Simulation summary

Crystal, Symmetry, measured, Method, Remark, Result
Bi3O4Cl, C2/c, -, DFT-PBE, -, E_form -1.23 eV per atom
CeOs4P12, Im-3, -, vdW-DF3-opt2, -, E_form -0.66 eV per atom
PtSe2 (platinum(IV) selenide), P-3m1, "a = 3.732, c = 5.072 Å (CdI2 type)", r2SCAN0, it relaxed far from the starting structure, cell length a 3.677 angstrom; unit-cell parameter c 6.034 angstrom
BaY2ZnO5, Pnma, volume = 13.81 Å³/atom (diffraction), DFT-PBEsol, -, mean atomic volume 13.6 Å³/atom
L12 PdAu3, -, "PdAu3 (alloy, Fm-3m): formation enthalpy = -32 kJ/mol (298 K, direct reaction calorimetry)", "PET-MAD (a learned potential that was trained on r2SCAN), at its own relaxed structure and not DFT's", -, E_form -0.08 eV per atom
magnetite (ferrosoferric oxide), -, -, hybrid DFT (HSE06), -, calculated minimum direct band gap 0.98 eV
aragonite CaCO3, Pnma, "CaCO3 (R-3c): electronic permittivity = 2.17 (along c, infrared reflectance)", RPBE, -, high-frequency dielectric constant ε_∞ 2.77
YFe3, R-3m, -, DFT (r2SCAN), -, E_form 0.01 eV per atom